Calculated properties

BaFe2Al9 (space group #191), point defect O_i^0, 24-atom cell, from the pure elements; revTPSS (remark: doubtful: it includes the strain energy of another functional's geometry); formation enthalpy -1.25 eV
BaPtZnGa (space group #160), point defect v_Ga^0, 32-atom cell; r²SCAN; density of states within about 0.4 eV of the Fermi energy 0.486 states/eV per atom
ordered PbZr0.5Ti0.5O3 (space group #25); RPBE (remark: doubtful: it relaxed to a cell whose proportions differ from the given one's by over 8%); volume 15.5 Å³/atom
Na2CdPb (space group F-43m); WC; volume 24.9 Å³/atom [observed: volume 25.22 Å³/atom (diffraction)]
TaPbSe2 (space group #187), point defect W_Ta, 25% W; r²SCAN; unit cell dimension a 3.445 Å; cell parameter along the c axis 9.438 Å; ⟨d⟩ from the doped site to its 6 NNs 2.562 Å; relative variation of the volume per atom -1.123 %
ordered W0.5Mo0.5Te2 (space group #31); rev-vdW-DF2; volume 26.8 Å³/atom
MoB2 (space group P63/mmc), (10-10) surface, 7.6 Å film; PBEsol; E_vac − EF 4.45 eV
anti-NiAs-type NbN, point defect Ti_Nb, 5.56% Ti; PBEsol; density of states within about 0.4 eV of the Fermi energy 0.247 states/eV per atom
PdNiSi2 (space group #31), (010)-oriented surface, 21.5 Å film; PET-OMAD-S (machine-learned potential); surface energy γ 1.77 J m⁻²
ordered Sn0.5Ge0.5 (space group #51), point defect v_Ge^0, 32-atom cell; RPBE+D3; density of states within about 0.4 eV of the Fermi energy 0.290 states/eV per atom
RuAs4 (space group #14), (010)-oriented surface, 10.2 Å film; HSE06 (remark: doubtful: the step to a band edge, which was taken from another method's bands, may not hold here); calculated smallest direct gap 0.833 eV
InAlN2 (space group Pmn21), neutral In interstitial, 32-atom cell; r2SCAN+D4; calculated largest spacing between adjacent energy levels near the Fermi level 1.024 eV; calculated energy separation between the highest filled and lowest empty states 0.000 eV [observed: Al0.5In0.5N (alloy, wurtzite, P63mc): optical gap 2.56 eV (film, sputtered on sapphire, degenerate n-type 10^20-10^21 cm-3, Burstein-Moss shifted)]